{"compound": "NaHoO2", "space_group": "R-3m", "method": "PBEsol", "average volume per atom [A^3/atom]": 13.5}
{"compound": "Ga5Al3Se7S", "space_group": "P3m1", "system": "+3% shear strain between [11-20] and [0001]", "method": "N12", "calculated minimum vertical band gap [eV]": 0.895}
{"compound": "CaFe2B2 (calcium iron boride)", "space_group": "I4/mmm, tetragonal", "method": "r²SCAN", "bulk modulus B [GPa]": 94}
{"compound": "α-SnSe", "system": "uniaxial strain ∥ [001]: +1.5%, transverse dimensions constant", "method": "r²SCAN+rVV10", "calculated energy band gap [eV]": 0.92, "measured": "unstrained SnSe (B29, Pnma): band gap 0.88 eV"}
{"compound": "Pb2Bi2S5 (lead bismuth sulfide)", "space_group": "P3m1, trigonal", "system": "ordering with P3m1 symmetry, 21% of pairs unlike", "method": "r²SCAN+rVV10", "remark": "doubtful: it includes the strain energy of another functional's geometry", "energy per atom referenced to the P-3m1-ordered phase with 29% unlike pairs [meV/atom]": 76.26}
{"compound": "paraelectric Al2BaO4", "system": "under biaxial strain of -2.4% in the (0001) plane", "method": "HSE06", "average electron effective mass [m_e]": 0.45}
{"compound": "RbIn3I4 (rubidium indium iodide)", "space_group": "Cmmm, orthorhombic", "method": "SevenNet-0 (machine-learned potential)", "bulk modulus B [GPa]": 15}
{"compound": "Cu3BrI2", "space_group": "Imm2, orthorhombic", "method": "HSE06", "calculated energy band gap [eV]": 2.49}
{"compound": "Ru2CuAl6", "space_group": "Immm", "method": "HSE06", "calculated energy band gap [eV]": 0.00}
{"compound": "LaCe2SnO (lanthanum cerium tin oxide)", "space_group": "P4/mmm, tetragonal", "method": "HSE06", "remark": "doubtful: the reference from which the result counts may be unsound", "enthalpy of formation [eV atom⁻¹]": -1.88}
{"compound": "Sr3WO6 (strontium tungsten oxide)", "space_group": "C2/m, monoclinic", "method": "HSE06", "lattice constant a [Å]": 10.12, "b-axis length [Å]": 5.919, "lattice parameter c [Å]": 5.976, "density [g cm⁻³]": 6.040, "mean NN distance [Å]": 2.093, "conventional-cell β [deg]": 123.5}
{"compound": "KInCl3 (potassium indium chloride)", "space_group": "R3, rhombohedral", "method": "PET-MAD-S 1.6+D3(BJ) (machine-learned potential)", "enthalpy of formation [eV atom⁻¹]": -1.72}
{"compound": "ordered Ba0.5Ca0.5TaO3", "space_group": "P4/mmm, tetragonal", "system": "at the lattice parameters of BaSrTa2O6", "method": "PBEsol", "N(E) within ~0.2 eV of EF [states/eV per atom]": 0.243}
{"compound": "Sr-Ru-Ga compound SrRu2Ga5", "space_group": "Immm, orthorhombic", "method": "PBEsol", "average volume per atom [A^3/atom]": 18.2}
{"compound": "HgZn4S2Se3", "space_group": "R3m", "system": "-2.4% biaxial strain in the (10-10) plane", "method": "r²SCAN", "average volume per atom [A^3/atom]": 22.1}
{"compound": "Co-Ni-Al compound CoNiAl", "space_group": "P3m1, trigonal", "method": "PBEsol+SOC", "N(E) within ~0.2 eV of EF [states/eV per atom]": 1.015, "largest local magnetic moment (spin contribution) [Bohr magnetons]": 1.716, "max. abs. orbital moment on a single atom [Bohr magnetons]": 0.094}
{"compound": "Mg2GeO4", "space_group": "I-42d", "system": "+1.5% biaxial strain in the (001) plane", "method": "r²SCAN", "calculated energy band gap [eV]": 3.92, "measured": "Mg2GeO4 (spinel, Fd-3m): optical gap 5.1 eV (film, spectroscopic ellipsometry)"}
{"compound": "Rb2CdGeO4", "space_group": "I-4", "method": "rMGGAC", "average electron effective mass [m_e]": 0.41}
{"compound": "NbSeBr2", "space_group": "C2, monoclinic", "method": "TASK", "calculated minimum vertical band gap [eV]": 1.380}
{"compound": "ordered Ta0.25Nb0.75As0.5P0.5", "space_group": "Cm, monoclinic", "method": "PBEsol", "enthalpy of formation [eV atom⁻¹]": -0.90}
{"compound": "CuGe2O5", "space_group": "P-1, triclinic", "method": "AK13", "remark": "doubtful", "directional harmonic mean hole mass ⟨1/mh*⟩⁻¹ [m_e]": 2.664}
{"compound": "Ir2As3N", "space_group": "P21, monoclinic", "method": "SevenNet-l3i5 (machine-learned potential)", "remark": "doubtful: it relaxed to a cell whose proportions differ from the given one's by over 8%", "Hill-averaged shear modulus GH [GPa]": 38.42, "polycrystalline Young's modulus (Hill) [GPa]": 105.1, "Poisson's ratio (Voigt–Reuss–Hill average)": 0.367, "longitudinal wave velocity of the polycrystalline aggregate [km/s]": 4.220, "S-wave velocity of the polycrystalline material [km/s]": 1.933, "θD from the mean sound velocity [K]": 253.3}
{"compound": "InAu2SeS2", "space_group": "Cc, monoclinic", "method": "vdW-DF-cx", "remark": "doubtful: it includes the strain energy of another functional's geometry", "enthalpy of formation [eV atom⁻¹]": -0.18}
{"compound": "W-Cr-Re-Sn compound W4Cr3ReSn4", "space_group": "Amm2, orthorhombic", "method": "PBEsol", "N(E) within ~0.4 eV of EF [states/eV per atom]": 0.501}
{"compound": "Sn3O4 (tin oxide)", "space_group": "P21/c, monoclinic", "system": "uniaxial strain ε = +0.75% along [001]", "method": "LAK", "directional harmonic mean hole mass ⟨1/mh*⟩⁻¹ [m_e]": 2.076}
{"compound": "Li2CN2", "space_group": "I4/mmm, tetragonal", "system": "under biaxial strain of +1% in the (001) plane", "method": "PBEsol", "out-of-plane strain normal to (001) [%]": -0.636}
{"compound": "Sc2BiS", "space_group": "R-3m", "method": "optB88-vdW", "average volume per atom [A^3/atom]": 22.2}
{"compound": "La-Cu-Al compound LaCu3Al2", "space_group": "P6/mmm, hexagonal", "method": "HSE12s", "frequency of the lowest Γ-point optical mode (negative values denote imaginary frequencies) [cm⁻¹]": 44.54}
{"compound": "AgBiSe2 (silver bismuth selenide)", "space_group": "R3m, rhombohedral", "method": "r²SCAN+D3(BJ)", "average volume per atom [A^3/atom]": 29.8, "measured": "AgBiSe2 (R-3m): volume 24.77 Å³/atom (diffraction)"}
{"compound": "CsKInBi", "space_group": "R3m", "system": "at 0.5 GPa", "method": "PBEsol", "calculated minimum vertical band gap [eV]": 0.791}
{"compound": "La2PdAs2", "space_group": "P63/mmc", "system": "+1% biaxial strain in the (0001) plane", "method": "r²SCAN", "calculated energy band gap [eV]": 0.00}
{"compound": "ordered W0.75Mo0.25O3", "space_group": "I4mm, tetragonal", "system": "12 GPa", "method": "B3LYP", "calculated energy band gap [eV]": 1.89}